r2SCAN run on Sc3Ti5N8 in R-3m finished: volume = 10 Å³ per atom
r2SCAN run on MgZnAs2 in P212121 finished: volume = 21 Å³ per atom
r2SCAN run on VO in R-3 finished: volume = 10 Å³ per atom [observed: VO (Fm-3m): volume = 8.74 Å³/atom (diffraction)]
r2SCAN run on Ba2Rh2Al in Immm finished: volume = 26 Å³ per atom
r2SCAN run on MgHf2 in P-3m1 finished: volume = 23 Å³ per atom
r2SCAN run on vanadium disilicide in I4/mmm finished: volume = 13 Å³ per atom [observed: VSi2 (P6422): volume = 12.82 Å³/atom (diffraction)]
r2SCAN+rVV10 run on CdZn2Sn3N6 in C222 finished: volume = 14 Å³ per atom
r2SCANh run on Sr23InW7ReN32 in Cm finished: volume = 19 Å³ per atom
r2SCAN+U run on Sm9Fe8Ge12O48 in P1 finished: volume = 13 Å³ per atom
r2SCAN+rVV10 run on Ra2Ga2Se5 in Pbca finished: volume = 30 Å³ per atom
r2SCAN run on Lu2SCl4 in Pnna finished: volume = 33 Å³ per atom
r2SCAN run on Hf3Bi2N2 in P63/mmc finished: volume = 19 Å³ per atom
r2SCAN run on Ta17C9N10 in C2/m finished: volume = 11 Å³ per atom
r2SCAN run on CuMgScS3 in R3m finished: volume = 20 Å³ per atom
r2SCAN run on NaTa4Bi in P4/nmm finished: volume = 22 Å³ per atom
r2SCAN run on Zn9Ge8Ta2O30 in R3 finished: volume = 10 Å³ per atom
r2SCAN run on ordered Ta0.5Nb0.5 in P4/nmm finished: volume = 18 Å³ per atom
r2SCAN run on Zn4Be3Si3O13 in P-43n finished: volume = 11 Å³ per atom
r2SCAN run on AcP in P63/mmc finished: volume = 31 Å³ per atom
HSE06 run on ZnTa2O6 in P42/mnm finished: volume = 11 Å³ per atom [observed: ZnTa2O6 (Pbcn): volume = 11.32 Å³/atom (diffraction)]
r2SCAN run on LiZr3Pd2N in Pmma finished: volume = 17 Å³ per atom
r2SCAN+rVV10 run on Mg2FeRu3Os2Si8 in P-1 finished: volume = 14 Å³ per atom
r2SCAN run on BaPbBiSbO6 in P21 finished: volume = 16 Å³ per atom
r2SCAN run on tin(IV) selenide in Pna21 finished: volume = 32 Å³ per atom [observed: SnSe2 (P-3m1): volume = 25.73 Å³/atom (diffraction)]